Simulation summary

Compound  Symmetry  Functional  Theoretical band gap [eV]  measured
YZn(PO4)(SO4)  I-4m2, #119  HSE  5.84  -
IrSn2Te  P-3m1, #164  r2SCAN+rVV10  0.00  -
AcCuTe2  R-3m, #166  HSE  2.54  -
SrPd3O6  Cmmm, #65  HSE  1.03  -
LiCuO2  Pmmn, #59  r2SCAN+U+rVV10  0.71  -
K2Ni(CN)4  P21/c  r2SCANh  4.36  -
LaBiOS2  P21/m  HSE  1.25  LaBiOS2 (tetragonal layered, CeOBiS2 type, P4/nmm): band gap 1.0 eV (powder, diffuse reflectance)
MgCdZn2Se4  I-4  HSE  2.42  -
Be8Hg2Po7Te3  P1  HSE  1.98  -
Cs3Bi2Ta3O12  C2/m, #12  r²SCAN  3.43  -
La2OSe2  P21/c  r²SCAN  2.77  -
Li2MgSnSe4  Pmn2_1, #31  HSE  2.64  band gap 2.62 eV (orthorhombic diamond-like, powder, 300 K, UV-vis-NIR diffuse reflectance)
Re5Pd2  R-3m  r²SCAN  0.00  -
Cs2C2O4  Pbam  HSE  4.89  -
ScOF  R-3m  r2SCAN+rVV10  4.88  -
dicalcium diarsenate  Fd-3m, #227  HSE  0.00  -
TlCu6Cd6Al5S18  Cm, #8  r2SCANh  1.25  -
Hg2SnSiP4  I-4, #82  HSE06 with spin-orbit coupling  1.16  -
CdZn7P16  Pc, #7  HSE  2.02  -
Al4SiC4  P63mc  DD-r2SCANH  2.24  band gap 2.4 eV (hexagonal, single crystal, UV-Vis-NIR transmittance)
delafossite CuGaO2  R-3m  HSE  2.50  band gap 2.55 eV (powder, optical absorption)
Ag2CdSnS4  Pm, #6  HSE  0.42  -
Na10TaGaP6  Cm, #8  r²SCAN  1.57  -
LuHf2Pt3Sn2Bi  Cmc2_1, #36  HSE06 with spin-orbit coupling  0.00  -
dimagnesium titanate  Imma, #74  HSE  5.22  -
Cu16CdZn7Si7PoTe32  P-42m, #111  HSEsol  1.06  -
CaGaAlTe4  I-4, #82  HSE  2.55  -
MgFeGe2  Pbam, #55  r²SCAN  0.00  -
CdIn2O2Br4  P2_1/c, #14  HSE  3.58  -
NbWS3Cl  P3m1, #156  HSE06+D3  1.10  -
Ac2InAlO6  R-3  r²SCAN  4.52  -
Ca3AlN3  P2_1/c, #14  HSE  3.70  -